DFT results

At the r2SCAN level, the (001) surface of GaCrSe3 (Pnma) shows a meta-GGA (r2SCAN) adsorption energy for *H of 0.72 eV, a ΔE_CH3* (r2SCAN) of 1.27 eV and an E_ads(H) − E_ads(CH3) (r²SCAN) of -0.55 eV.
According to r2SCAN, Ba8Ta7ReO16N8 (P4mm) has a shear modulus of elasticity of 90 GPa and an E-modulus of 222 GPa.
At the r2SCAN level, monoclinic La2AlCrO6 (P21/c) shows an atomic volume of 11.3 Å^3/atom.
At the r2SCAN+rVV10 level, rhombohedral BiGeTe3 (R-3) shows a shear modulus of elasticity of 14 GPa and an E-modulus of 35 GPa.
According to r2SCANh, trirutile-type Bi2MgO6 has a theoretical min. direct gap of 0.97 eV, a mass density of 7.93 g/cm3 and a formation energy ΔEcp relative to the most competing phases of 21 meV atom⁻¹. In experiments on Bi2MgO6 (P42/mnm), the optical gap is 1.8 eV (at an unstated temperature, on a degenerate n-type polycrystal).
At the r2SCAN+rVV10 level, a monoclinic MoCd11As24(001) slab (P2) shows an E_surf of 0.58 J m-2.
According to r2SCAN, a tetragonal HoAu2Zn9(301) slab (I41/amd) has an E_surf of 1.25 J m-2.
According to r2SCAN+rVV10, trigonal YZr2N3 (P-3m1) has a formation energy per atom of -2.04 eV/atom.
At the the study of adsorption in HSE06+D4 (starting from r2SCAN+rVV10's structures) level, a chalcopyrite LiGaTe2(110) slab shows an E_ads of CO (HSE06+D4) of -0.39 eV.
According to r2SCAN, a hexagonal Nb2AuAl3(20-21) slab (P63/mmc) has an E_surf of 1.97 J m-2.
According to r2SCAN, an orthorhombic Zr3ZnGa3(112) slab (Cmcm) has an E_surf of 1.73 J m-2.
According to evGW0 from r2SCAN, monoclinic (NO2)2(S3O10) (Cc) has a lowest direct quasiparticle bandgap at the evGW₀ level of 7.73 eV.
According to r2SCAN+rVV10, monoclinic Hf6IrMo11O48 (Cm) has a formation energy per atom of -2.45 eV/atom.
According to r2SCAN, hexagonal Ta2Mn3Si (P63/mmc) has an atomic volume of 13.5 Å^3/atom.
According to r2SCAN, the (001) surface of BaCuSi2O6 (I4/mmm) has a non-dissociative H2 adsorption energy with the r2SCAN functional of -0.11 eV.
According to r2SCAN+rVV10, Cd5Te4S (Imm2) has a net magnetic moment μ of 0.00 μ_B/atom.
At the r2SCAN level, the (100) surface of CrNi12Zn3 (P4/mmm) shows an E_surf of 2.27 J m-2.
At the r2SCAN+rVV10 level, Zn2TeSe (R3m) shows a bulk modulus K of 59 GPa.
According to r2SCAN, a tetragonal Sr2Zn5Si3(101) slab (P4mm) has a non-dissociative NH3 adsorption energy with the r2SCAN functional of -0.81 eV.
At the r2SCAN level, cubic Mg3NF3 (Pm-3m) shows a net magnetic moment μ of 0.00 μ_B/atom.
At the r2SCAN level, monoclinic Pd7Se2 (P21/c) shows a theoretical band gap of 0.00 eV.
At the r2SCAN level, monoclinic TaV2C (Cm) shows an atomic volume of 12.8 Å^3/atom.
According to r2SCAN+rVV10, tetragonal La2GaSb4 (P-4m2) has an atomic volume of 29.0 Å^3/atom.
According to r2SCAN, orthorhombic Y3GeS2 (Immm) has an atomic volume of 22.7 Å^3/atom.